* Nb4VC5 (110) surface (C2/m, #12), slab thickness = 5.9 Å: HSE06 (remark: doubtful: it includes the strain energy of another functional's geometry) surface energy 3.26 J/m2
* TiRhP (F-43m, #216): HSE06 average volume per atom 15.4 A^3/atom
* PdZn3 (I4/mmm), (100) surface, 3.7 Å film: optB88-vdW (remark: doubtful) mean density of states in a window of roughly ±0.2 eV centred on E_F 0.421 states/eV per atom
* Mn2V2O7 (P-1), neutral V vacancy, 66-atom cell: HSE06 calculated max. energy gap near E_F 1.190 eV, calculated HOMO-LUMO energy gap ΔE_HL 1.190 eV, net spin magnetic moment per cell 55 Bohr magnetons, max. atomic spin moment m_s 4.298 Bohr magnetons; vs measured: undoped Mn2V2O7 (beta, monoclinic thortveitite-like, C2/m): band gap = 1.75 eV (powder, UV-vis diffuse reflectance)